Simulation summary

Task: estimate the DFT-PBEsol result for Sr3Zn3Ga in P-1.
Answer: theoretical energy gap 0.0 eV

Task: estimate the DFT-r2SCAN result for the Y₂Pd₆Sb₃ (101̄0) surface in P6̄2m (13.1 Å film).
Answer: theoretical energy gap 0.0 eV

Task: estimate the DFT-HSE06 result for the (110) surface of Mg3La4Ge in P4/mmm (5.6 Å film).
Answer: theoretical energy gap 0.0 eV

Q: What does rVV10 give for H₈N₂ClF in F4̄3m?
A: The theoretical energy gap is 5.2 eV.

Task: estimate the DFT-HSE06 result for the Zr₅Ti₄Ir₄ (110) surface in I4/m (14.9 Å film).
Answer: theoretical energy gap 0.0 eV

Task: estimate the DFT-HSE06 result for Na5AgAs2 in C2/m.
Answer: theoretical energy gap 0.9 eV

Q: What does DFT (LDA) give for a nanosheet of NbSnSe₄ in C2/m (1 layer)?
A: The theoretical energy gap is 0.0 eV.

Task: estimate the HISS result for the RbHgTlCl₆ (112̄0) surface in P312 (13.6 Å film).
Answer: theoretical energy gap 4.1 eV

Task: estimate the WC result for the RuAl₂ (101) surface in I4/mmm (14.6 Å film).
Answer: theoretical energy gap 0.0 eV
Measurements on bulk RuAl2 (Fddd) find a band gap of 0.3 eV (polycrystal, 95% dense, Arrhenius fit of resistivity above 500 K).

Task: estimate the DFT-r2SCAN result for CeIrGe₃ in I4mm.
Answer: theoretical energy gap 0.0 eV
Measurements on it find a band gap of 0 eV (a metal, no gap).

Task: estimate the OFR2 result for the (0001) surface of Co2Sn3 in P63/mmc (12.6 Å film).
Answer: theoretical energy gap 0.0 eV

Q: What does MS0 give for a (10-10) film of La2PdAl6 (about 10 Å thick (on the ordered crystal's own axes), with Ga for the outermost Al)?
A: The theoretical energy gap is 0.0 eV.

Task: estimate the HSE12s result for the (001) surface of WCr in P4/nmm (18.0 Å film).
Answer: theoretical energy gap 0.0 eV

Task: estimate the HSE12 result for the (0001) surface of VRh3 in P63/mmc (10.7 Å film).
Answer: theoretical energy gap 0.0 eV

Q: What does DFT-HSE06 give for a film with its surfaces parallel to the (100) planes of CaPd₂Sn (about 8 Å thick (on the ordered crystal's own axes))?
A: The theoretical energy gap is 0.0 eV.

Task: estimate the DFT-HSE06 result for the (110) surface of IrBiP in P21/c (8.6 Å film).
Answer: theoretical energy gap 0.0 eV